Dy2OS2 (Pnma): calculated and measured properties

Volume. Experiment gives 19.77 Å³/atom (diffraction). Calculations give 19.83 Å³/atom with r2SCAN.